Computed values

| compound | space group | system | method | remark | result | measured |
|---|---|---|---|---|---|---|
| trigonal AlAs₃B₂ | P3m1 | - | r2SCAN meta-GGA | - | lowest optical phonon at the zone centre (negative if imaginary) 83.31 cm⁻¹ | - |
| tau-MnAl | P4/mmm | +1% uniaxial strain along [100] | r2SCAN meta-GGA | - | lowest optical phonon at the zone centre (negative if imaginary) 280.1 cm⁻¹ | - |
| monoclinic strontium metavanadate | C2/m | pressure: 6 GPa | r2SCAN+D3(BJ) | - | lowest optical phonon at the zone centre (negative if imaginary) 108.7 cm⁻¹; mean electronic relative permittivity 4.905; long-wavelength refractive index (mean over directions) 2.215 | - |
| tetragonal AgAuCuIn | I-4m2 | fixed PdAuAgIn cell | HSE06 hybrid DFT | - | lowest optical phonon at the zone centre (negative if imaginary) 85.03 cm⁻¹ | - |
| Sr4S3Se | Pm-3m | - | r2SCAN meta-GGA | - | lowest optical phonon at the zone centre (negative if imaginary) 78.33 cm⁻¹; mean lattice thermal conductivity at 300 K 9.225 W/(m K); mean lattice thermal conductivity at 300 K with a single isotope of each element 9.341 W/(m K) | - |
| tetragonal C₂CrMoTaV | P4mm | +1% uniaxial strain parallel to [110] | DFT (PBEsol) | - | lowest optical phonon at the zone centre (negative if imaginary) 142.8 cm⁻¹ | - |
| Ga2O3 | Pnma | on the lattice of Sc2O3 | DFT (PBEsol) | - | lowest optical phonon at the zone centre (negative if imaginary) -190.5 cm⁻¹ | - |
| orthorhombic Al₄GeO₁₀Ti | Amm2 | - | MACE-MPA-0 (machine-learned potential) | - | lowest optical phonon at the zone centre (negative if imaginary) 148.2 cm⁻¹ | - |
| cubic MnNi₃S₄ | P-43m | under biaxial strain of -0.75% in the (110) plane | r2SCAN meta-GGA | - | lowest optical phonon at the zone centre (negative if imaginary) 124.8 cm⁻¹ | - |
| tetragonal BGa₃P₄ | P-4m2 | under biaxial strain of +2.25% in the (001) plane, other dimensions fixed | r2SCAN meta-GGA | - | lowest optical phonon at the zone centre (negative if imaginary) 96.48 cm⁻¹ | - |
| monoclinic Br₃ClHgK₂ | Cm | - | DFT (PBEsol) | - | lowest optical phonon at the zone centre (negative if imaginary) 27.00 cm⁻¹; mean electronic relative permittivity 3.582; long-wavelength refractive index (mean over directions) 1.893 | - |
| Cd6Te5Se | Cm | +2.25% biaxial strain in the (010) plane, other dimensions held | bond-order (force field) | - | lowest optical phonon at the zone centre (negative if imaginary) 40.75 cm⁻¹ | - |
| tetragonal BeS₄Zn₃ | P-4m2 | - | DFT (PBEsol) | - | lowest optical phonon at the zone centre (negative if imaginary) 80.58 cm⁻¹; mean electronic relative permittivity 5.918; long-wavelength refractive index (mean over directions) 2.433; birefringence (extraordinary less ordinary index) 0.015 | - |
| tetragonal AuPdSi₂Sr | I-4m2 | - | DFT (PBEsol) | - | lowest optical phonon at the zone centre (negative if imaginary) 71.34 cm⁻¹; resistivity from phonons at 300 K (in the basal plane) 24.75 μΩ cm; resistivity from phonons at 300 K (along c) 14.97 μΩ cm; electron-phonon coupling constant λ 0.481; electrons' mean free path at 300 K 6.675 nm | - |
| rhombohedral CaCrLa₂O₆ | R-3 | - | DFT (PBEsol) | - | lowest optical phonon at the zone centre (negative if imaginary) 87.35 cm⁻¹ | - |
| cubic Al₂MoNi | Fm-3m | - | EAM (force field) | - | lowest optical phonon at the zone centre (negative if imaginary) 163.2 cm⁻¹ | - |
| orthorhombic K₃ORb₃S₂ | Fmm2 | - | DFT (PBEsol) | - | lowest optical phonon at the zone centre (negative if imaginary) -48.78 cm⁻¹; mean electronic relative permittivity 4.023; long-wavelength refractive index (mean over directions) 2.006 | - |
| monoclinic Ag₅Sn | C2 | - | HSE06 hybrid DFT | doubtful: this method may have relaxed the cell to another structure than the given one | lowest optical phonon at the zone centre (negative if imaginary) 59.48 cm⁻¹ | - |
| orthorhombic Cd₃Hg₂S₄Te | Imm2 | pressure: 1 GPa | r2SCAN meta-GGA | - | lowest optical phonon at the zone centre (negative if imaginary) 11.27 cm⁻¹ | - |
| alpha-PbO2-type tin dioxide | Pbcn | under biaxial strain of +2.4% in the (001) plane | r2SCAN meta-GGA | - | lowest optical phonon at the zone centre (negative if imaginary) 143.2 cm⁻¹; mean electronic relative permittivity 4.325; long-wavelength refractive index (mean over directions) 2.080 | unstrained SnO2 (P42/mnm): electronic permittivity 4.05 (average over crystal directions), refractive index 2 (mean index) |
| antiperovskite Sc3InN | Pm-3m | -3% uniaxial strain along [111], other dimensions held | DFT-LDA | - | lowest optical phonon at the zone centre (negative if imaginary) 158.4 cm⁻¹ | - |
| monoclinic InO₄Rh | P2₁/c | - | DFT (PBEsol) | - | lowest optical phonon at the zone centre (negative if imaginary) 96.40 cm⁻¹ | - |
| hexagonal ordered In₁.₅Al₀.₅O₃ | P-6m2 | - | r2SCAN meta-GGA | - | lowest optical phonon at the zone centre (negative if imaginary) 83.73 cm⁻¹ | - |
| cubic F₆IrNaTl₂ | Fm-3m | - | DFT (PBEsol) | - | lowest optical phonon at the zone centre (negative if imaginary) 13.61 cm⁻¹; mean electronic relative permittivity 3.309; long-wavelength refractive index (mean over directions) 1.819; birefringence (extraordinary less ordinary index) 0.000 | - |
| monoclinic Br₃ClTi | Cc | - | rVV10 | - | lowest optical phonon at the zone centre (negative if imaginary) 31.08 cm⁻¹ | - |
| Cd3HgS2Te2 | P3m1 | at 6 GPa | Stillinger-Weber (force field) | - | lowest optical phonon at the zone centre (negative if imaginary) 37.10 cm⁻¹ | - |
| In3Al2NSb4 | R3m | - | PET-OMAD-S (machine-learned potential) | - | lowest optical phonon at the zone centre (negative if imaginary) 24.10 cm⁻¹ | - |
| orthorhombic AsB₄PSb₂ | Pmm2 | pressure: 2 GPa | HSE06 hybrid DFT | - | lowest optical phonon at the zone centre (negative if imaginary) 115.8 cm⁻¹ | - |
| orthorhombic GaGeHf | Imma | - | DFT (PBEsol) | - | lowest optical phonon at the zone centre (negative if imaginary) -78.43 cm⁻¹ | - |
| rhombohedral GaLaPdSn | R3m | - | PET-OMAD-S (machine-learned potential) | - | lowest optical phonon at the zone centre (negative if imaginary) 76.05 cm⁻¹ | - |
| tetragonal SiTa | I4₁md | fixed TaAs cell | r2SCAN meta-GGA | - | lowest optical phonon at the zone centre (negative if imaginary) 96.55 cm⁻¹ | - |
| cubic SiV₆W | Pm-3 | - | HSE06 hybrid DFT | - | lowest optical phonon at the zone centre (negative if imaginary) 117.7 cm⁻¹ | - |